Computed values

formula & space group & system & functional & remark & result & experiment \\
\hline
MgMnSiO4 & Pnma & - & PBE+U & - & net magnetic moment μ 0.0 μB/atom & - \\
Co3O4 & Fd-3m & +3.6% shear strain between [001] and [110] & DFT (PBE) & - & nearest-neighbor distance averaged over all atoms 1.924 Å; shortest center-to-vertex distance in the Co coordination polyhedron 1.921 Å; longest Co bond length in the first coordination shell 1.940 Å & - \\
NaCrSe$_2$ & R$\bar{3}$m & - & DFT (PBE) & - & net magnetic moment μ 0.8 μB/atom & saturation moment per atom 0.75 μB (single crystal, in a saturating field, 2 K, SQUID magnetometry) \\
Hf$_3$WTi$_2$N$_6$ & C2/m & - & r2SCAN meta-GGA & - & calculated E$_{gap}$ 0.0 eV & - \\
ScBiSe2Te & R3m & - & r2SCAN+rVV10 & - & directionally averaged hole effective mass (harmonic mean) 0.234 mₑ & - \\
Zr$_3$Mn & P4/mmm & - & DFT (PBE) & - & ΔE$_f$ 0.0 eV per atom & - \\
Ce$_2$Pt$_2$CdPb & Cm & +3% biaxial strain in the (001) plane & MACE-MPA-0 (machine-learned potential) & - & strain energy 14.70 meV per atom; average in-plane stress (tensile positive) 2.962 GPa & - \\
Sc2PbSe4 & Pnma & - & DFT (PBE) & - & CBM effective mass 0.60 mₑ & - \\
FeCoPtNi & P4mm & - & r2SCAN meta-GGA & - & calculated E$_{gap}$ 0.0 eV & - \\
TiSiC$_2$ & P3m1 & - & HSE06 hybrid DFT & - & calculated lowest direct bandgap 1.656 eV & - \\
HgCd3S2Se2 & Pmm2 & - & DFT (PBEsol) & without LO-TO splitting & highest phonon wavenumber at q = 0 (without LO–TO splitting) 270 cm^-1 & - \\
RuCoNiSi6 & P3m1 & at 3 GPa & r2SCAN meta-GGA & - & N(E) within ~0.2 eV of E$_F$ 0.302 states/eV per atom & - \\
manganese diiodide (MnI$_2$) & - & 2D sheet, +2% uniaxial strain along a shortest lattice vector & DFT (PBEsol) & - & largest atomic spin magnetic moment 4.302 μ_B; strain energy 1.691 meV per atom; uniaxial membrane stress (negative in compression) 0.580 N/m & - \\
MgBi$_2$TiO$_6$ & R$\bar{3}$ & +3% biaxial strain in the (0001) plane & GW (G₀W₀@PBE) & - & calculated E$_{gap}$ 3.9 eV & - \\
Ru$_2$Rh & C2/c & +1.2% uniaxial strain along [001] & PW91 & - & N(E) within ~0.2 eV of E$_F$ 0.895 states/eV per atom & - \\
InAlBN3 & P3m1 & - & r2SCAN+rVV10 & - & calculated E$_{gap}$ 0.2 eV & - \\
HfZrTiN$_3$ & I4mm & - & r2SCAN meta-GGA & doubtful: it includes the strain energy of another functional's geometry & ΔE$_f$ -2.0 eV per atom & - \\
Pb$_5$SnS$_4$Se$_2$ & C2/m & - & DFT (PBE) & doubtful: the gap is so narrow that the bands may be inverted & directionally averaged hole effective mass (harmonic mean) 0.121 mₑ & - \\
La$_2$Zn$_{17}$ & R$\bar{3}$m & +1.5% uniaxial strain along [1-100] & DFT (PBE) & - & calculated E$_{gap}$ 0.0 eV & - \\
Ca$_2$CdSb & Amm2 & - & LAK & - & average volume per atom 31 Å^3/atom & - \\
RuCuAl & F-43m & -1.5% biaxial strain in the (111) plane & vdW-DF2 & - & min. optical phonon freq. at Γ (imag. as negative) 178.2 cm^-1 & - \\
CuGaSeTe & I2$_1$2$_1$2$_1$ & +2% biaxial strain in the (001) plane & HSE06+D3(BJ)-ATM & - & calculated E$_{gap}$ 1.2 eV & CuGaSeTe (I-42d): band gap 1.4 eV (film, optical transmittance and reflectance) \\
TaWGe$_2$Si$_2$ & C2 & - & r2SCAN meta-GGA & - & calculated density 10.45 g/cm3; nearest-neighbor distance averaged over all atoms 2.543 Å; a-axis length 4.750 Å; b-axis lattice constant 8.762 Å; lattice parameter c 4.932 Å; β angle of the conventional unit cell 118.8 degrees & - \\
PtPdSi & Amm2 & -0.8% biaxial strain in the (001) plane & DFT (PBEsol) & - & N(E) within ~0.2 eV of E$_F$ 0.207 states/eV per atom; strain energy 1.019 meV per atom; average in-plane stress (tensile positive) -1.433 GPa & - \\